Calculated properties

Crystal; Space group; Case; Method; Remark; Result; expt.
Sn2GeSTe2; P3m1; neutral Te_Sn defect (3-fold site), 24-atom cell, chemical potentials of the pure elements; WC; doubtful: it includes the strain energy of another functional's geometry; E_f 1.44 eV; -
GeSiO4(001) surface; P2/c; 7.0-Å-thick slab; HSE03; -; computed direct gap Eg,dir 4.257 eV; -
GaInSbP; Cm; -; PBEsol; -; "average nearest-neighbor distance around Sb (CN = 4) 2.718 Å; average nearest-neighbor distance around P (CN = 4) 2.471 Å"; -
Cd2Zn3S4Se; R3m; -; PBEsol; -; "lattice constant a 3.947 Å; cell parameter along the c axis 48.86 Å; density 4.748 g cm⁻³; mean nearest-neighbour distance 2.390 Å; minimum distance between any two atoms 2.311 Å"; -
Cs4Bi3Cl3; Cm; -; optB88-vdW; doubtful; density of electronic states g(E) within roughly 0.4 eV on either side of the Fermi level 0.554 states/eV per atom; -
Sn2ZnNa6(010) surface; C2/m; 10.9-Å-thick slab; PBE+D3(BJ); doubtful: it includes the strain energy of another functional's geometry; specific surface energy 0.52 J m-2; -
AlTi2C MAX phase(11-20) surface; P63/mmc; 4.6-Å-thick slab; PBEsol; -; density of electronic states g(E) within roughly 0.2 eV on either side of the Fermi level 0.839 states/eV per atom; -
Sn3GaZr5; P63/mcm; -; r2SCAN; -; density of electronic states g(E) within roughly 0.4 eV on either side of the Fermi level 0.559 states/eV per atom; -
ferroelectric TaLiO3(11-20) surface; -; 5.1-Å-thick slab; PBE; -; E_vac − E_VBM 6.31 eV; -
Al2Zr4SbP; Pm; -; PBE; -; enthalpy of formation -0.73 eV/atom; -
Al2Co(11-20) surface; P-3m1; 4.1-Å-thick slab; BLYP; -; magnetic moment per atom 0.30 μ_B/atom; -
ZnS; -; (10-10)-oriented film, about 10 Å thick, with tellurium in place of the outermost sulfur; r2SCAN; -; E_vac − E_VBM 4.52 eV; -
Tl3AsSe3; R3m; P_Se defect, site fraction 1/12; r2SCAN; -; "lattice constant a 10.27 Å; cell parameter along the c axis 7.001 Å; ⟨dNN⟩ at the dopant site 2.260 Å; relative change in volume per atom -0.904 %"; -
Li3As(111) surface; Pm-3m; 9.1-Å-thick slab; RPBE; doubtful: it includes the strain energy of another functional's geometry; specific surface energy 0.38 J m-2; -
Al2CoMn; P4/mmm; -; PBEsol; -; atomic volume 11.9 Å³/atom; -
hexagonal GaTe; -; two-dimensional structure, number of layers: 4; PBE+D3(BJ); -; cleavage energy 0.31 J m-2; -
ZnMgGe2O6; R3; -; SevenNet-l3i5 (machine-learned potential); -; enthalpy of formation -1.84 eV/atom; -
TiSn3S7Se; -; sheet; SCAN; -; EA 6.00 eV; -
VNbO5; Cm; Sn_Nb defect, site fraction 1/4; r2SCAN; -; "lattice constant a 12.47 Å; lattice constant b 3.731 Å; cell parameter along the c axis 3.925 Å; average distance from the dopant site to its 6 nearest neighbors 2.038 Å; relative change in volume per atom -0.514 %"; -
WNbS2Te2; -; Ta_Nb defect in a sheet, doped with 25% tantalum; PBEsol; -; density of electronic states g(E) within roughly 0.4 eV on either side of the Fermi level 0.657 states/eV per atom; -
SiGeC14; Imm2; -; GFN1-xTB (tight binding); -; electron band mass 0.67 m_e; -
hcp Fe(0001) surface; P63/mmc; 9.6-Å-thick slab; LDA; doubtful: it includes the strain energy of another functional's geometry; specific surface energy 3.59 J m-2; Fe (Im-3m): mean surface energy = 2.17 J/m²
GeSb2Se4; R3m; two-dimensional structure, number of layers: 2; HSEsol; doubtful: the step to a band edge, which was taken from another method's bands, may not hold here; computed band-gap energy 0.00 eV; -
B6P; R-3m; neutral Va_B defect (next to 5 B and 1 P), 28-atom simulation cell; PW91; doubtful; "total spin moment per cell 0.391 Bohr magnetons; maximum site-projected spin moment 0.076 Bohr magnetons"; -
Zn4MgO5(100) surface; I-4; 7.2-Å-thick slab; PBE; -; computed direct gap Eg,dir 1.454 eV; Zn0.8Mg0.2O (alloy, Fm-3m): smallest direct gap = 4.73 eV (film, abstract says band gap)
AlZrB4; Pmmm; Hf_Zr defect, (001) biaxial strain ε = +1% (a {10-10} plane of the underlying hexagonal structure), substituted fraction 1/4; PBEsol; -; density of electronic states g(E) within roughly 0.4 eV on either side of the Fermi level 0.177 states/eV per atom; -
1T-PtTe2; -; neutral Va_Pt defect, 27-atom simulation cell; PBE+D3(BJ); -; density of electronic states g(E) within roughly 0.4 eV on either side of the Fermi level 0.434 states/eV per atom; -
In2AlCu3O6(010) surface; C2/m; 9.5-Å-thick slab; PBE; doubtful: it includes the strain energy of another functional's geometry; specific surface energy 1.05 J m-2; -
Ta; Im-3m; (110) surface, 11.7 Å film; PW91; doubtful: it includes the strain energy of another functional's geometry; specific surface energy 2.30 J m-2; Ta (bcc, Im-3m): mean surface energy = 2.8 J/m²
PtSnS2SeTe; Pm; two-dimensional structure, number of layers: 2; SevenNet-l3i5+D3(BJ) (machine-learned potential); -; cleavage energy 0.45 J m-2; -
H4MnO2BrCl; Cm; -; LDA; "not the ground state; doubtful"; electron band mass 2.16 m_e; -
CdI2-type SnSe2; -; two-dimensional structure, number of layers: 2; r2SCAN+D3(BJ); -; E_vac − E_VBM 6.30 eV; -